IrNi₂Si₆ [No. 71] | GGA-PBEsol | density 6.406 g/cm^3 | average nearest-neighbor distance 2.346 Å | unit-cell parameter a 3.884 Å | lattice constant b 5.486 Å | cell length c 11.63 Å | average nearest-neighbor distance at the 8-coordinate Ir site 2.445 Å
magnesium germanium nitride (MgGeN₂) [No. 166] | GGA-PBEsol | density 5.487 g/cm^3 | average nearest-neighbor distance 2.079 Å | unit-cell parameter a 2.964 Å | cell length c 14.91 Å | minimum Mg–neighbor distance d_min 2.195 Å; vs lab value: MgGeN2 (Pna21): density 4.41 g/cm³ (X-ray density, X-ray powder diffraction)
Zr₃Sn₃N₈ [No. 174], under 10 GPa pressure | GGA-PBE | density 5.639 g/cm^3 | average nearest-neighbor distance 2.017 Å | average nearest-neighbor distance at the 2-coordinate Zr site 2.010 Å
ZrNbN2 [P-3m1] | r²SCAN | density 7.743 g/cm^3 | average nearest-neighbor distance 2.240 Å | unit-cell parameter a 3.188 Å | cell length c 15.50 Å
Li2TaNbO6 [P4/mmm] | GGA-PBEsol | density 5.257 g/cm^3 | average nearest-neighbor distance 2.115 Å | unit-cell parameter a 3.928 Å | cell length c 7.855 Å | average nearest-neighbor distance at the 12-coordinate Li site 2.778 Å
cubic germanium(II) telluride [No. 225] | GGA-PBEsol | density 6.454 g/cm^3 | average nearest-neighbor distance 2.953 Å | unit-cell parameter a 5.907 Å | average nearest-neighbor distance at the 6-coordinate Ge site 2.953 Å; vs lab value: density 6.16 g/cm³ (cubic, 298 K), a = 5.996 Å (rock salt)
Ni₃Ru [No. 166] | GGA-PBE | density 9.747 g/cm^3 | average nearest-neighbor distance 2.517 Å | unit-cell parameter a 2.577 Å | cell length c 24.62 Å | average nearest-neighbor distance at the 12-coordinate Ru site 2.574 Å
HfTi₃O₈ [No. 156] | GGA-PBE | density 2.391 g/cm^3 | average nearest-neighbor distance 1.826 Å | unit-cell parameter a 6.042 Å
In [I4/mmm], at 3 GPa | GGA-PBE | density 7.431 g/cm^3 | average nearest-neighbor distance 3.282 Å | ΔV/V -6.748 %; vs lab value: In (distorted ccp, I4/mmm) at ambient pressure: density 7.31 g/cm³
Ba₂BiTaO₆ [No. 12] | GGA-PBE | density 7.774 g/cm^3 | average nearest-neighbor distance 2.193 Å | unit-cell parameter a 10.56 Å | lattice constant b 6.107 Å | cell length c 6.166 Å | lattice parameter β (conventional cell) 125.2 °
Al₅P₂As₃ [No. 160] | GGA-PBEsol | density 3.196 g/cm^3 | average nearest-neighbor distance 2.404 Å | unit-cell parameter a 3.957 Å | cell length c 48.47 Å | average nearest-neighbor distance at the 4-coordinate Al site 2.424 Å
Sc₆TiTe₂ [No. 189] | GGA-PBEsol | density 4.721 g/cm^3 | average nearest-neighbor distance 2.863 Å | unit-cell parameter a 7.616 Å | cell length c 4.011 Å | average nearest-neighbor distance at the 6-coordinate Ti site 2.718 Å
Al3P2As [Cc] | GGA-PBEsol | density 2.842 g/cm^3 | average nearest-neighbor distance 2.382 Å | unit-cell parameter a 6.780 Å | lattice constant b 11.75 Å | cell length c 6.779 Å | lattice parameter β (conventional cell) 109.4 °
CoCrO3 [R32] | GGA-PBE | density 5.726 g/cm^3 | average nearest-neighbor distance 1.938 Å | unit-cell parameter a 4.886 Å | cell length c 13.37 Å | average nearest-neighbor distance at the 6-coordinate Co site 1.941 Å
TaVMoO₈ [No. 1], P1 atomic arrangement with 80% mixed pairs | r²SCAN | density 5.162 g/cm^3 | average nearest-neighbor distance 1.766 Å | unit-cell parameter a 5.413 Å | lattice constant b 5.414 Å | cell length c 10.20 Å
HgScF4 [R-3m] | r²SCAN | density 6.295 g/cm^3 | average nearest-neighbor distance 2.184 Å | unit-cell parameter a 3.693 Å | cell length c 21.54 Å | average nearest-neighbor distance at the 8-coordinate Hg site 2.762 Å
NbSnSe₂Te₂ [No. 10] | rev-vdW-DF2 | density 6.263 g/cm^3 | average nearest-neighbor distance 2.718 Å | unit-cell parameter a 6.268 Å | lattice constant b 3.649 Å | cell length c 7.248 Å | lattice parameter β (conventional cell) 92.15 °
Sc₂InGaSe₆ [No. 146] | GGA-PBEsol | density 5.265 g/cm^3 | average nearest-neighbor distance 2.618 Å | unit-cell parameter a 6.724 Å | cell length c 18.09 Å | average nearest-neighbor distance at the 4-coordinate Se site 2.686 Å
WFe₂Al [No. 225] | GGA-PBE (remark: not the ground state) | density 10.68 g/cm^3 | average nearest-neighbor distance 2.535 Å | unit-cell parameter a 5.853 Å | average nearest-neighbor distance at the 8-coordinate W site 2.535 Å
L12 ScGa₃ [No. 221] | GGA-PBE | density 6.016 g/cm^3 | average nearest-neighbor distance 2.916 Å | unit-cell parameter a 4.124 Å | average nearest-neighbor distance at the 12-coordinate Ga site 2.916 Å; vs lab value: a = 4.095 Å (AuCu3 type)
HfWN₂ [No. 187] | GGA-PBE | density 14.59 g/cm^3 | average nearest-neighbor distance 2.211 Å | unit-cell parameter a 2.948 Å | cell length c 5.906 Å | average nearest-neighbor distance at the 6-coordinate W site 2.166 Å
B2 AuZn [Pm-3m] | GGA-PBEsol | density 14.21 g/cm^3 | average nearest-neighbor distance 2.710 Å | unit-cell parameter a 3.130 Å | average nearest-neighbor distance at the 8-coordinate Au site 2.710 Å; vs lab value: a = 3.19 Å (diffraction)
rock-salt nickelous oxide | rVV10 (remark: not the ground state) | density 6.485 g/cm^3 | average nearest-neighbor distance 2.123 Å | unit-cell parameter a 4.245 Å | average nearest-neighbor distance at the 4-coordinate Ni site 2.123 Å; vs lab value: density 6.809 g/cm³ (bunsenite, X-ray density), a = 4.19 Å (cF8)
Au₄Ag₅In₃ [No. 156] | GGA-PBEsol | density 12.93 g/cm^3 | average nearest-neighbor distance 2.822 Å | unit-cell parameter a 4.655 Å | cell length c 11.44 Å | In-site bond distance averaged over the first neighbor shell 2.997 Å
CsRbI2 [P4/mmm] | GGA-PBEsol | density 4.469 g/cm^3 | average nearest-neighbor distance 3.848 Å | unit-cell parameter a 6.285 Å | cell length c 4.442 Å | average nearest-neighbor distance at the 8-coordinate I site 3.848 Å
InP₂N₃ [No. 191] | rev-vdW-DF2 | density 4.607 g/cm^3 | average nearest-neighbor distance 1.809 Å | unit-cell parameter a 5.585 Å | cell length c 2.919 Å | average nearest-neighbor distance at the 3-coordinate P site 1.612 Å
SiGeO₄ [No. 113] | GGA-PBE | density 5.141 g/cm^3 | average nearest-neighbor distance 1.804 Å | unit-cell parameter a 4.354 Å | cell length c 5.611 Å | average nearest-neighbor distance at the 6-coordinate Si site 1.813 Å
ZrFe₄Al₈ [No. 139], ferromagnetic (110) planes stacked antiferromagnetically | GGA-PBEsol | density 4.932 g/cm^3 | average nearest-neighbor distance 2.531 Å
VSi [No. 216] | GGA-PBE | density 3.089 g/cm^3 | average nearest-neighbor distance 2.398 Å | unit-cell parameter a 5.539 Å | minimum V–neighbor distance d_min 2.398 Å
CaPb₂TeO₆ [No. 225] | GGA-PBE | density 7.654 g/cm^3 | average nearest-neighbor distance 2.176 Å | unit-cell parameter a 8.380 Å | average nearest-neighbor distance at the 6-coordinate Ca site 2.251 Å; vs lab value: CaPb2TeO6 (monoclinic): density 7.888 g/cm³ (X-ray density)
PtNi₅ [No. 164] | GGA-PBEsol | density 11.81 g/cm^3 | average nearest-neighbor distance 2.454 Å | unit-cell parameter a 2.557 Å | cell length c 12.13 Å | average nearest-neighbor distance at the 12-coordinate Ni site 2.517 Å
B1 zirconium(III) nitride | GGA-PBEsol | density 7.452 g/cm^3 | average nearest-neighbor distance 2.272 Å | unit-cell parameter a 4.544 Å | average nearest-neighbor distance at the 6-coordinate N site 2.272 Å; vs lab value: density 7.3 g/cm³ (B1, X-ray), a = 4.567 Å (NaCl type)